First-principles data

1. YMnGeO5 in P-1: r2SCAN meta-GGA theoretical width of the largest electronic gap close to E_F 1.244 eV, theoretical energy of the lowest unoccupied state relative to the highest occupied state 1.244 eV
2. TaPO₅ in P4/nmm: DD-RSH-CAM theoretical width of the largest electronic gap close to E_F 7.235 eV, theoretical energy of the lowest unoccupied state relative to the highest occupied state 7.235 eV
3. BaLaAuTe₃ in P2₁/m: r2SCANh theoretical width of the largest electronic gap close to E_F 1.188 eV, theoretical energy of the lowest unoccupied state relative to the highest occupied state 1.188 eV
4. rutile tin(IV) oxide, Rh substituting for Sn, 1 of 16 replaced: DD-r2SCANH theoretical width of the largest electronic gap close to E_F 3.132 eV, theoretical energy of the lowest unoccupied state relative to the highest occupied state 3.132 eV, M_tot per cell 1 Bohr magnetons, largest local magnetic moment (spin contribution) 0.677 Bohr magnetons [observed: undoped SnO2 (rutile, P42/mnm): band gap 3.5 eV]
5. delafossite copper(I) gallium oxide in R-3m: HSE06 hybrid DFT theoretical width of the largest electronic gap close to E_F 2.448 eV, theoretical energy of the lowest unoccupied state relative to the highest occupied state 2.448 eV [observed: band gap 2.55 eV (powder, optical absorption)]
6. AgCNS in Pnnm, Cu substituting for Ag, 1 in 8: GW (G₀W₀@r2SCAN) theoretical width of the largest electronic gap close to E_F 3.312 eV, theoretical energy of the lowest unoccupied state relative to the highest occupied state 3.312 eV [observed: AgCNS (C2/c): band gap 3.4 eV (powder, nanostructure, diffuse reflectance)]
7. CdI3 in C2, Br substituting for I (site 2 of 4), 1 in 36: HSE12s theoretical width of the largest electronic gap close to E_F 2.611 eV, theoretical energy of the lowest unoccupied state relative to the highest occupied state 2.611 eV
8. CrAuF₆ in R-3: TM theoretical width of the largest electronic gap close to E_F 1.747 eV, theoretical energy of the lowest unoccupied state relative to the highest occupied state 0.457 eV
9. K2NiF4-type Ca2SiO4 in I4/mmm, Cu substituting for Ca, 1 in 10: HSE06 hybrid DFT theoretical width of the largest electronic gap close to E_F 3.395 eV, theoretical energy of the lowest unoccupied state relative to the highest occupied state 2.449 eV, M_tot per cell 1 Bohr magnetons, largest local magnetic moment (spin contribution) 0.687 Bohr magnetons
10. Y₂GeMoO₈ in I-4: HSE06 hybrid DFT theoretical width of the largest electronic gap close to E_F 4.026 eV, theoretical energy of the lowest unoccupied state relative to the highest occupied state 4.026 eV
11. ScInO₃ in R3, Ge substituting for In (site 1 of 2), 1 of 8 replaced: HSE06 hybrid DFT theoretical width of the largest electronic gap close to E_F 3.992 eV, theoretical energy of the lowest unoccupied state relative to the highest occupied state 0.000 eV
12. In₂Ga₂Al₃N₇ in R3m: HSE06 hybrid DFT theoretical width of the largest electronic gap close to E_F 1.931 eV, theoretical energy of the lowest unoccupied state relative to the highest occupied state 1.931 eV
13. Zn₃MoN₄ in Pmn2₁, Hg substituting for Zn (site 2 of 2), 1 of 12 replaced: HSE06 hybrid DFT theoretical width of the largest electronic gap close to E_F 3.097 eV, theoretical energy of the lowest unoccupied state relative to the highest occupied state 3.097 eV
14. chalcopyrite copper aluminium disulphide, P substituting for Al, 1 of 8 replaced: PBEsol+U theoretical width of the largest electronic gap close to E_F 1.219 eV, theoretical energy of the lowest unoccupied state relative to the highest occupied state 1.219 eV [observed: undoped CuAlS2 (I-42d): band gap 3.6 eV (direct)]
15. HfSnSi2O8 in Cmmm, neutral Hf-on-Sn antisite, 48-atom cell: rev-vdW-DF2 theoretical width of the largest electronic gap close to E_F 2.559 eV, theoretical energy of the lowest unoccupied state relative to the highest occupied state 2.559 eV
16. β-NaFeO2-type magnesium silicon nitride, Sb substituting for Mg, 1 of 8 replaced: DFT-LDA theoretical width of the largest electronic gap close to E_F 0.949 eV, theoretical energy of the lowest unoccupied state relative to the highest occupied state 0.116 eV [observed: undoped MgSiN2 (wurtzite-type superstructure, orthorhombic, Pna21): band gap 5.6 eV (powder, X-ray absorption and emission spectroscopy)]